crystal  symmetry  case  method  result  measured
LiSr2IrO6  Cmc21  -  r2SCAN  magnetization M 0.20 Bohr magnetons per atom  -
ordered In0.5Ga0.5S  C2/c, monoclinic  -  r2SCAN  density 4.03 g/cm^3; ΔE vs. competing phases 77 meV atom⁻¹; crystal binding energy relative to isolated atoms 3.44 eV/atom  -
ZnGeN2 (zinc germanium dinitride)  Pmc21, orthorhombic  -  r2SCAN  density 6.09 g/cm^3; crystal binding energy relative to isolated atoms 4.04 eV/atom  -
half-Heusler TiPdGe  -  H_i  the study of a defect (r2SCAN, against HSE06's band edges)  energy of formation of the defect with the Fermi energy at the gap centre, in the growth limit that favours it 1.62 eV; ΔE_form(H_i, q = +1) at the VBM 1.14 eV  -
Li7 O18 Ru6  C2/m, monoclinic  -  a learned potential, on slabs that it relaxed and DFT didn't  Wulff-averaged surface energy from slabs optimized by a machine learning interatomic potential without DFT relaxation 0.76 J m⁻²; surface area share of the dominant form in the equilibrium morphology (slabs relaxed by ML potential, not DFT) 30 %; flatness of the Wulff polyhedron based on surface slabs relaxed only with a machine-learned force field 1.66; elongation of the equilibrium crystal shape from slabs relaxed with a machine-learned potential rather than DFT 1.22; Wulff shape sphericity (MLIP-relaxed slabs, no DFT relaxation) 0.88  -
Ga1 La2 Pd1  Amm2, orthorhombic  -  r2SCAN  magnetization M 0.00 Bohr magnetons per atom  -
GeTa2O6  P-1  -  HSE06  calculated minimum direct energy gap 3.40 eV  -
Bi1 K2 O6 Pa1  Fm-3m, cubic  (111) face  r2SCAN  γ_surf 1.22 J m⁻²  -
Ti2Ge2N  R-3m  -  r2SCAN  volume per atom 14.0 Å³/atom  -
SnNb2O7  C2/c  (101) surface  r2SCAN  γ_surf 1.06 J m⁻²  -
quartz (silicon(IV) oxide)  P3121, trigonal  -  HSE06  calculated minimum direct energy gap 8.08 eV  SiO2 (P42/mnm): optical gap = 8.75 eV (single crystal, 290 K, optical absorption threshold)
C9 Cs1 Ga6 O6 Ti18  P-31m, trigonal  -  r2SCAN  formation energy -1.41 eV/atom  -
ordered HfGa0.5Al0.5  P21/c, monoclinic  (010) face  r2SCAN  γ_surf 1.79 J m⁻²  -
Ac2 Au1  Pnma, orthorhombic  -  r2SCAN  volume per atom 35.0 Å³/atom  -
As22 Cr1 Mo1 Se24 Te12  P1, triclinic  -  r2SCAN+rVV10  shear elastic modulus 19 GPa; Young's modulus of elasticity 46 GPa  -
IrSiS  P21/c  (100) surface  r2SCAN+rVV10  γ_surf 1.45 J m⁻²  -
F1 Gd1 Hf7 O15  P1, triclinic  -  r2SCAN  volume per atom 11.9 Å³/atom  -
Hg2 Se3 Te1 Zn2  C2, monoclinic  (210) face  r2SCAN+rVV10  γ_surf 0.39 J m⁻²  -
Ca1 O3 Po1  R-3, rhombohedral  -  r2SCAN  volume per atom 15.4 Å³/atom  -
As4 Mg2 Si1 Sn1  I-4, tetragonal  -  the study of doping limits (r2SCAN+rVV10, against HSE06's band edges)  n-type Fermi-level pinning position below the conduction band edge 0.28 eV; VBM-referenced Fermi energy at the hole-doping limit 0.46 eV  -
V2S3  P21/m  -  HSE06  calculated energy band gap 1.09 eV  -
Lu2 Nb1 O8 Pa1  I-4, tetragonal  -  HSE06  calculated energy band gap 5.09 eV  -
F9 O6 Rb5 Ti4  P-3m1, trigonal  -  r2SCAN  stabilization energy due to electron self-trapping 0.75 eV; electron polaron level depth (E_CBM − ε_pol) 1.93 eV; electron self-trapping energy at a metal or metalloid site 0.75 eV  -
Ge1 Mg1 Si2 Y4  I4/mcm, tetragonal  -  r2SCAN  density 4.53 g/cm^3; ΔE vs. competing phases 23 meV atom⁻¹; crystal binding energy relative to isolated atoms 4.71 eV/atom; electronic DOS g(EF) 0.64 per eV per atom  -